TASK gives SnMgO$_{3}$ (R32) a calculated band gap of 4.05 eV. In the lab, SnMgO3 (phase not stated) shows an optical gap of 3.38 eV (film, direct allowed, spray-deposited from 1:1 Mg:Sn solution, annealed at 500 C, Tauc plot). TASK predicts that Co$_{2}$GeS$_{4}$ (I-42m) has a calculated band gap of 0.73 eV. SevenNet-0 (machine-learned potential) gives ZnNiSb2 (P-3m1) a formation energy of -0.19 eV/atom. LDA gives Cu$_{4}$Ag$_{2}$Ca (I4/mmm) a calculated band gap of 0.00 eV. GGA-PBEsol gives CuAuLaCa (F-43m) a lowest optical phonon at the zone centre (negative if imaginary) of 55.25 cm⁻¹, an electron-phonon coupling constant λ of 0.532 and an electrons' mean free path at 300 K of 4.728 nm. GGA-PBEsol predicts that Al$_{2}$NP (Pmc2$_{1}$) (at p = 8 GPa) (remark: without LO-TO splitting) has a highest zone-center phonon frequency of 720 cm-1. HSE gives Ga$_{3}$Os (P4$_{2}$/mnm) a calculated band gap of 1.18 eV. r²SCAN gives ScMnPb (P63/mmc) a density of states within about 0.2 eV of the Fermi level of 0.875 states/eV per atom, a spin polarisation near the Fermi level of -47.17 % and a largest spin moment on one atom of 3.957 μB. HSE gives Ga$_{4}$InAgTe$_{3}$SSe$_{4}$ (Cm) a highest zone-centre vibration of the computed cell of 311.8 cm⁻¹ and an energy of mixing from AgInGa4S4Se4 and AgInGa4Te4Se4 in the P-42m structure of 3.43 meV/atom. HSE predicts that FeK$_{2}$GeTe$_{4}$ (I-42m) (remark: doubtful: the cell isn't fully relaxed) has a volume of 33.4 Å³/atom. SevenNet-0 (machine-learned potential) predicts that Al$_{2}$AuBaGe (I4mm) has a lowest optical phonon at the zone centre (negative if imaginary) of 59.72 cm⁻¹. GW (G0W0 from PBE) gives Ga$_{2}$Na$_{2}$O$_{2}$SSe (Pm) (+2% biaxial strain parallel to (001)) a calculated smallest direct gap of 4.038 eV. PET-OMat-S (machine-learned potential) gives PtCoW (Imm2) (remark: without LO-TO splitting) a highest zone-center phonon frequency of 211 cm-1. LDA predicts that Ti2Au3 (C2/m) (remark: doubtful: it includes the strain energy of another functional's geometry) has a formation energy of -0.36 eV/atom. PET-OMat-S (machine-learned potential) predicts that MoZrN (P31m) has a formation energy of -0.84 eV/atom. GGA-PBEsol gives V$_{3}$Ta$_{2}$Ge (R-3m) a phonon-limited resistivity at 300 K of 68.8 μΩ cm. r²SCAN predicts that Ag$_{2}$GeSTe$_{2}$ (Cmc2$_{1}$) (remark: without LO-TO splitting) has a highest zone-center phonon frequency of 314 cm-1. r²SCAN gives ordered Nb$_{2}$In$_{0.5}$Ga$_{0.5}$ (C2/m) a density of states within about 0.2 eV of the Fermi level of 0.879 states/eV per atom, a shear modulus (Hill average) of 55.27 GPa, a Young's modulus (Hill average) of 148.3 GPa, a Poisson's ratio (Hill average) of 0.341, a longitudinal speed of sound in a polycrystal of 5.209 km/s and a transverse speed of sound in a polycrystal of 2.556 km/s. r²SCAN gives RhAsSe (Pmn21) a volume of 18.3 Å³/atom. HSE predicts that CdSbP (C2) (+1% [100] uniaxial strain) has a calculated smallest direct gap of 1.368 eV, an energy relative to the unstrained cell of 0.493 meV/atom and a uniaxial stress, positive in tension of 0.584 GPa. HSE predicts that Tl$_{8}$PdNi$_{3}$ (Pm-3m) has a calculated band gap of 0.00 eV. r²SCAN predicts that B19 IrMo (Pmma) (+2% biaxial strain parallel to (001)) has a volume of 15.1 Å³/atom. When unstrained IrMo (Pmma) is measured, the volume is 14.64 Å³/atom (diffraction). HSE predicts that SnZnAg$_{2}$Te$_{4}$ (I-42m) has a calculated smallest direct gap of 0.464 eV and a hole mass (harmonic mean over directions) of 0.153 m_e. GGA-PBEsol predicts that CoAu2In2 (P3m1) (remark: without LO-TO splitting) has a highest zone-center phonon frequency of 195 cm-1. GGA-PBEsol gives In2GaP2As (I-4m2) (+1.5% biaxial strain in the (001) plane) an energy relative to the unstrained cell of 3.062 meV/atom and a mean in-plane stress, positive in tension of 1.351 GPa. GGA-PBEsol gives Cs2OsO2F4 (C2/m) (+2.4% uniaxial strain along [001]) a lowest optical phonon at the zone centre (negative if imaginary) of 48.72 cm⁻¹. PET-MAD-S 1.6 (machine-learned potential) predicts that theta-TaN (P-6m2) (-1.5% biaxial strain parallel to (10-10)) has a lowest optical phonon at the zone centre (negative if imaginary) of 511.9 cm⁻¹. GGA-PBEsol gives HgHfF6 (Fm-3m) a formation energy of -2.90 eV/atom. LDA predicts that ZnRhPtTi (I-4m2) (remark: doubtful: it includes the strain energy of another functional's geometry) has a formation energy of -0.82 eV/atom. LDA (VWN) predicts that NiFe$_{2}$Pt (R-3m) has a net magnetic moment of 1.58 μB/atom. SCAN+rVV10 predicts that GaAlCa$_{2}$O$_{5}$ (Cm) has a formation energy of -3.05 eV/atom. mTASK gives ilmenite TiNiO$_{3}$ (R-3) (remark: not the ground state) a largest spin moment on one atom of 1.730 μB. Experiment gives it an ordered moment of 2.2 μB (trigonal, for Ni, 4.2 K).